Simulation summary

tetragonal PSc$_4$Te$_4$ (No. 87) by PET-OMat-S (machine-learned potential) (remark: without LO-TO splitting) => highest Γ-point phonon frequency 322 1/cm
orthorhombic Ni$_4$Si$_3$V (No. 35) by PBEsol => calculated density 6.833 g/cm^3, mean nearest-neighbor separation 2.373 Å, cell length a 5.036 Å, b-axis lattice constant 7.309 Å, unit cell dimension c 4.886 Å, V-site bond length averaged over the 10 nearest neighbours 2.531 Å
tetragonal AlCd$_2$NaTe$_4$ (No. 121) by HSE06 => computed smallest direct gap 2.000 eV, hole eff. mass (directional harmonic avg.) 0.360 m₀
MnFe2PtCo2 (P4mm) by PBEsol (remark: doubtful) => N(E) within ~0.4 eV of E$_F$ 0.843 states/eV per atom, largest on-site spin moment 3.191 μ_B
tetragonal CaCoPtSi$_2$ (No. 119) by HSE06 => net magnetization 0.30 μ_B/atom
orthorhombic AlLa$_2$Si$_2$ (No. 71) by MACE-MPA-0 (machine-learned potential) => enthalpy of formation -0.70 eV atom⁻¹
tetragonal As$_4$AuHf$_2$ (No. 115) by WC (remark: doubtful: it includes the strain energy of another functional's geometry) => enthalpy of formation -0.61 eV atom⁻¹
RbMnBiCl6 (P312) by PBEsol (remark: without LO-TO splitting) => highest Γ-point phonon frequency 250 1/cm
C14H9I (Pnma), at 1.5 GPa by r2SCAN+D4+SOC (remark: doubtful) => conduction-band effective mass 1.70 m₀
hexagonal InNi$_3$, -0.8% uniaxial strain along [0001] by HSE06 => net magnetization 0.42 μ_B/atom
Ta4WCr3N4 (Amm2) by PBEsol+DMFT => computed energy gap 0.00 eV
Nb3Se4 (P63/m) by HSE06 => mean atomic volume 21.6 A^3/atom [lab value: volume = 21.48 Å³/atom (diffraction)]